Calculated properties

12R-lead diiodide was studied in r²SCAN+rVV10, where its volume equals 42.5 Å³/atom. In the lab, PbI2 (R-3m) shows a volume of 41.84 Å³/atom (diffraction).
Within HSE06, Mn3AlO6 (space group C2/m) is found to have a sizes of the largest moments within atomic spheres (Mn) of 4.19 μB and a sizes of the largest moments within atomic spheres (O) of 0.14 μB.